Al_Mo in NbMoSi2C4 (#156) (1 of 4 replaced) was studied in PET-MAD-S 1.6 (machine-learned potential), where its ΔE_sub equals -1.25 eV. Within r²SCAN, Cd2Zn4S3Se3 (#156) is found to have a computed largest energy gap near the Fermi level of 1.200 eV and a computed electronic gap between occupied and empty levels of 1.200 eV. Within rVV10, neutral H_i in Zr3SeTe5 (#156) (36 atoms/cell) is found to have a D(E) averaged from about 0.4 eV below to about 0.4 eV above EF of 0.307 states/eV per atom. A vanadium atom occupying a Zr lattice site in ZrRh3Zn2 (#164) (1 of 6 replaced) was studied in r²SCAN, where its ΔE_sub equals 1.21 eV. Neutral In_i in In2AlAs3 (#186) (36 atoms per supercell, pure elements as reference) was studied in rev-vdW-DF2 (remark: doubtful: it includes the strain energy of another functional's geometry), where its defect formation energy equals 2.54 eV. Within HSE06, Li_Zn (site 2 of 3) in Ca2Pt3PdZn4 (#115) (1 of 16 replaced) (remark: doubtful: it includes the strain energy of another functional's geometry) is found to have a ΔE_sub of 0.20 eV. The (001) surface of Tl2ZnF4 (I4/mmm) (13.8 Å film) was studied in HSE06, where its computed Eg^dir equals 5.093 eV. A film, in (10-11) orientation, of Ti2Ta (around 9 angstroms thick, outermost titanium swapped out for zirconium) was studied in PBEsol, where its work function equals 4.35 eV. Within HISS, a (100) slab of Sr2MnTeO6 (#87) (slab thickness = 11.2 Å) (remark: not the ground state) is found to have a computed band gap of 2.38 eV. Sb_Si in BaAu2SiSe4 (#23) (1 of 4 replaced) was studied in MS1 (remark: doubtful: it includes the strain energy of another functional's geometry), where its ΔE_sub equals 1.56 eV. Within OFR2, HfGaAl (#129) (remark: doubtful: it includes the strain energy of another functional's geometry) is found to have a ΔEf of -0.42 eV per atom. Mo_W in V3W (#123) (1 of 8 replaced) was studied in MACE-MPA-0 (machine-learned potential), where its ΔE_sub equals -0.04 eV. Within PBEsol, neutral Ga_As (site 4 of 5) in In7GaP3As5 (#1) (32 atoms per supercell, pure elements as reference) is found to have a defect formation energy of 1.76 eV. Within TM, TiTaNbMo6 (P312) is found to have a D(E) averaged from about 0.4 eV below to about 0.4 eV above EF of 0.714 states/eV per atom and an energy relative to the composition-weighted average of TiTa2Mo6 and TiNb2Mo6 in their P-31m forms of 0.404 meV/atom. Within HISS+SOC, a (100) slab of In5P3Sb2 (#5) (slab thickness = 4.8 Å) (remark: doubtful: it includes the strain energy of another functional's geometry) is found to have a surface formation energy of 0.96 J/m^2. Te substituting for As in In6N2P3As (Cm) (1 in 4) was studied in r²SCAN, where its computed electronic gap between occupied and empty levels equals 0.000 eV. Within LDA, a (10-10) slab of C14 NbMn2 (slab thickness = 4.1 Å) is found to have a D(E) averaged from about 0.2 eV below to about 0.2 eV above EF of 1.600 states/eV per atom, a degree of spin polarisation around EF of -16.93 % and a maximum spin magnetic moment on a single atom of 3.033 μ_B. Within HSEsol, a (100) film of Fe2Co3Ni2 (about 8 Å thick (on the ordered crystal's own axes)) is found to have a computed band gap of 0.00 eV. Within EV93, a (010) slab of Au6Ag2Ge (#65) (slab thickness = 14.1 Å) is found to have a computed band gap of 0.00 eV. InGaAlSb3 (#156) was studied in r²SCAN, where its cell length a equals 4.446 Å and its c equals 21.81 Å. Within r2SCAN+rVV10, a 2D form of ZrTi2Te6 (#162) (2-layer) is found to have a cleavage energy of 0.36 J/m^2. Within r²SCAN, neutral Ag_Au in Pd5Au2Ag (#55) (32 atoms/cell) is found to have a D(E) averaged from about 0.4 eV below to about 0.4 eV above EF of 0.965 states/eV per atom. fcc nickel was studied in LDA, where its D(E) averaged from about 0.4 eV below to about 0.4 eV above EF equals 1.508 states/eV per atom, its degree of spin polarisation around EF equals -62.06 % and its maximum spin magnetic moment on a single atom equals 0.644 μ_B. Measurements on it find an ordered moment of 0.6 μB (for Ni, reduced to saturation at 0 K). Within HSE06, a (110) slab of inverse Heusler Fe2CoAl (slab thickness = 4.0 Å) (remark: doubtful: the run may have ended in a false, metastable or unconverged electronic or spin state) is found to have a work function of 4.67 eV.